Calculated properties

Crystal & Space group & System & experimental value & Theory & Volume [Å³/atom] \\
\hline
Ca3SiO & Pnma & ε_[100] = -0.75%, uniaxial & unstrained Ca3SiO (Pnma): volume 20.98 Å³/atom (diffraction) & DFT-PBEsol & 20.2 \\